HSE06 predicts that rock-salt CdS (Fm-3m, no. 225) has a theoretical lowest direct bandgap of 2.88 eV and a bandgap calculated with spin–orbit coupling (SOC) of 1.24 eV. In experiments on CdS (hexagonal, P63mc), the band gap is 2.42 eV. In experiments on CdS (wurtzite, P63mc), the band gap is 2.42 eV (at Γ).
r2SCAN+rVV10 gives In2Se3 (Fddd) an atomic volume of 26 Å^3/atom. Experimentally, In2Se3 (R-3m) has a volume of 27.85 Å³/atom (diffraction).
r²SCAN gives the Al2Si2O7(11-1) surface (C2/c, no. 15) a surface energy σ of 1.1 J/m².
r2SCAN+rVV10 predicts that K3Ir9In3Sn8 (R-3m, no. 166) has a formation energy of -0.2 eV per atom.
r²SCAN predicts that the (10-11) surface of TaNb3O6 (R-3) (remark: on (10−11), next to Ta) has a r2SCAN activation energy for CH4 dissociation from the gas phase of 0.78 eV, a r2SCAN CH4* dissociation barrier of 1.01 eV, a transition-state energy ETS for dissociative adsorption of CH4 (r²SCAN) of 0.78 eV and a final-state energy for CH4 dissociation onto adjacent sites (r2SCAN) of -0.35 eV.
r2SCAN+rVV10 predicts that NaLi2TlP2O7 (C2221) has a net magnetization of 0.0 μ_B/atom.
PBEsol gives the eta-carbide-type Ti3Cr3O(110) surface (non-spin-polarized) a surface energy σ of 2.7 J/m².
r²SCAN gives Na7SrAl8O15N (P1, no. 1) a formation energy of -2.7 eV per atom.
r²SCAN predicts that a H interstitial defect in Hf3Zr4TaC4N4 (I4/mmm, no. 139) has a net cell magnetic moment change ΔM for one added H atom of 0.00 μ_B.
r2SCANh gives a neutral N vacancy in BeThN2 (P21) (N-rich) a formation energy E_f of 4.2 eV.
r²SCAN predicts that Hf6C2N5 (P-3m1, no. 164) has a crystal density of 12.56 g/cm³, a decomposition energy ΔEd (compound minus competing phases) of 245 meV/atom, an E_coh per atom of 7.43 eV per atom and a DOS at the Fermi level of 0.24 per eV per atom.
G0W0 with the Bethe-Salpeter equation (from r2SCAN) predicts that AlF4 (I41/amd, no. 141) has a theoretical optical bandgap at the G0W0/BSE level of 3.64 eV, a lowest G₀W₀-BSE excitation energy at Q = 0 of 3.66 eV and a theoretical exciton binding energy included in the optical gap of 7.63 eV.
r²SCAN gives the (001) surface of Fe10CoZn (P4/mmm) a surface energy σ of 1.7 J/m².
r2SCAN+rVV10 predicts that K3NbTeS3 (Pm, no. 6) has a theoretical energy band gap of 2.0 eV.
r2SCAN+rVV10 gives RhAgHgSn (F-43m, no. 216) a shear elastic modulus of 17 GPa and a Young's modulus E of 48 GPa.
HSE06 gives ordered In0.5Ga0.5S (R3m, no. 160) a theoretical energy band gap of 1.9 eV.
PBEsol predicts that Cs3TlLa4Ta4WO21 (Pm) has an atomic volume of 18 Å^3/atom.
r2SCAN+U, scaled to measurement predicts that MgTi4(PO4)6 (R-3) has an Eem(Mn²⁺) from r²SCAN+U of 2.03 eV.
r²SCAN predicts that Mn15FeV4N20 (P4/m, no. 83) has a crystal density of 6.21 g/cm³, a decomposition energy ΔEd (compound minus competing phases) of 47 meV/atom, an E_coh per atom of 4.86 eV per atom and a DOS at the Fermi level of 0.34 per eV per atom.
r²SCAN gives Rh (Cmcm, no. 63) a bulk modulus B0 of 274 GPa. Measurements on Rh (Fm-3m) find a bulk modulus of 270.4 GPa (298 K, isothermal).
r²SCAN predicts that Ce4NiSb4 (I-42m, no. 121) has an atomic volume of 30 Å^3/atom.
r²SCAN gives the neutral Fe vacancy in Fe4AlSi3 (Im-3m, no. 229) a change in net magnetic moment per vacancy of 0.00 μ_B.
r²SCAN predicts that V5Pd51In8 (I4mm, no. 107) has a theoretical energy band gap of 0.0 eV.
r²SCAN gives Co5Ir2Pd8 (P-1) an atomic volume of 14 Å^3/atom.